{"compound": "monoclinic KClO3", "space_group": "P2_1/m", "method": "revPBE", "E_form [eV per atom]": -0.61, "lab value": "formation enthalpy -397.7 kJ/mol (298.15 K, National Bureau of Standards evaluation of thermochemical measurements)"}
{"compound": "ZrIr", "space_group": "Pm-3m", "method": "optB86b-vdW", "E_form [eV per atom]": -0.81}
{"compound": "KAg11V4O16", "space_group": "Pbca", "method": "HSEsol", "E_form [eV per atom]": -1.25}
{"compound": "EuB6", "space_group": "Pm-3m", "method": "optB88-vdW", "E_form [eV per atom]": -0.52}
{"compound": "altaite (PbTe)", "method": "r2SCAN+D4", "E_form [eV per atom]": -0.50, "lab value": "formation enthalpy -73.2 kJ/mol (B1, 298 K)"}
{"compound": "α-ThSi2-type LaSi2", "method": "optB88-vdW", "E_form [eV per atom]": -0.63, "lab value": "formation enthalpy -183 kJ/mol (298 K)"}
{"compound": "TmNi2B2C", "space_group": "I4/mmm", "method": "LAK", "E_form [eV per atom]": -0.45}
{"compound": "Laves phase CsBi2", "method": "PBE", "E_form [eV per atom]": -0.29}
{"compound": "Cr5Ge3", "space_group": "I4/mcm", "method": "HSE06+D3", "E_form [eV per atom]": -0.09}
{"compound": "AlCl3", "space_group": "C2/m", "method": "r2SCAN", "E_form [eV per atom]": -1.77, "lab value": "formation enthalpy -704.2 kJ/mol (298.15 K)"}
{"compound": "Nd3Te4", "space_group": "I-43d", "method": "optB88-vdW", "E_form [eV per atom]": -1.48}
{"compound": "KB3O5", "space_group": "P2_1/c", "method": "r2SCAN", "E_form [eV per atom]": -2.58, "lab value": "K2B6O10 (phase not stated): formation enthalpy -1107.4 kcal/mol (polycrystal, 298 K, solution calorimetry)"}
{"compound": "HoCoO3", "space_group": "Pnma", "method": "LAK", "E_form [eV per atom]": -2.67}
{"compound": "C40 TaSi2", "space_group": "P6_422", "method": "RPBE", "E_form [eV per atom]": -0.45, "lab value": "formation enthalpy -27.9 kcal/mol (298 K)"}
{"compound": "hexagonal La2O2S", "method": "PBE0", "E_form [eV per atom]": -3.37, "lab value": "formation enthalpy -3.573 eV/atom (powder, average of compiled experimental values)"}
{"compound": "GaMo4S8", "space_group": "F-43m", "method": "r2SCAN+rVV10", "E_form [eV per atom]": -0.94}